Simulation summary

Formula	Symmetry	Case	observed	Functional	Remark	Calculated E_gap [eV]
RuTeSe	P2₁3	-	-	PBE0	-	1.81
orthorhombic ZnGeN2	Pna21	(100) surface, 13.6 Å film	bulk ZnGeN2 (Pna21): band gap = 3.2 eV (powder, diffuse reflectance at room temperature)	HSE06@PBE	-	2.33
SnZnCaSe₄	Aem2	-	-	rSCAN	-	1.49
LiBiSb₇InTe₁₄	Pm	-	-	HSE06 hybrid DFT	-	0.00
Sc2GaAl3N6	C2/m	-	-	r2SCAN+D3(BJ)-ATM	-	2.17
ordered PbS₀.₅Se₀.₅	R3̄m	(112̄0) surface, 4.2 Å thick film	bulk PbS0.5Se0.5 (alloy, Fm-3m): band gap = 0.33 eV (300 K)	GGA-PBEsol	-	1.64
tetragonal zircon BiVO4	I41/amd	(110) surface, 5.2 Å film	-	HSEsol	-	4.69
ordered MgS₀.₅Se₀.₅	R3̄m	-	-	PBE+D3(BJ)	-	2.00
CuPt-ordered In₀.₅Ga₀.₅Sb	R3m	(112̄0) surface, 6.7 Å thick film	bulk In0.5Ga0.5Sb (alloy, F-43m): band gap = 0.43 eV	DFT-LDA	doubtful: so small a gap may close between the k-points	0.02
ordered In₀.₅Ga₀.₅Te	I222	-	-	optB86b-vdW	-	0.00
1T-SnSSe	-	ultrathin sheet, 4 monolayers	SnSSe (alloy, P-3m1): band gap = 1.59 eV (nanostructure, diffuse reflectance)	DFT-LDA	-	0.51
TiZrSr₂O₆	Fm3̄m	-	-	B3LYP	-	4.32
Ru	Fm3̄m	(001) surface, 16.9 Å thick film	bulk Ru (hexagonal, P63/mmc): band gap = 0 eV (a metal, no gap)	GGA-PBE	-	0.00
Si₅C₃	-	ultrathin sheet	-	HSEsol	-	1.99
Nb2O5	Pmmn	-	Nb2O5 (phase not stated): band gap = 3.41 eV	HSE06 hybrid DFT	-	3.64
chalcopyrite MgSiAs₂	-	(110) surface, 8.4 Å thick film	bulk MgSiAs2 (I-42d): optical gap = 1.83 eV (at an unstated temperature)	revPBE+D3(BJ)	-	0.92
1T-SnSe₂	P3̄m1	ultrathin sheet, 4 monolayers	bulk SnSe2 (trigonal, P-3m1): band gap = 0.97 eV (indirect)	TPSS	-	0.63
Sn₃HfO₈	Cmmm	(010) surface, 10.3 Å thick film	-	HSE06@PBE	-	2.79
Sn₂GeSeTe₂	P3m1	(112̄0) surface, 4.3 Å thick film	-	WC	-	0.88
Hf₃S₄Se₂	C2/m	ultrathin sheet, 1-layer-thick film	-	PBE0@PBE	-	2.26
AlGa2PAs2	Imm2	-	-	HSE06@PBE	-	1.84
Mg5ZnO6	-	(100) film, about 13 Å thick, with Sn for the outermost Mg	-	HSE06@PBE	-	2.39
ordered Cd₀.₇₅Zn₀.₂₅O	C2/m	-	Cd0.75Zn0.25O (alloy, Fm-3m): optical gap = 2.8 eV	r2SCAN0+D4	-	2.09
MgZnO2	P4/mmm	(110) surface, 8.4 Å film	Mg0.5Zn0.5O (alloy): band gap = 4.5 eV (film, metastable solid solution)	HSE06@PBE	-	3.15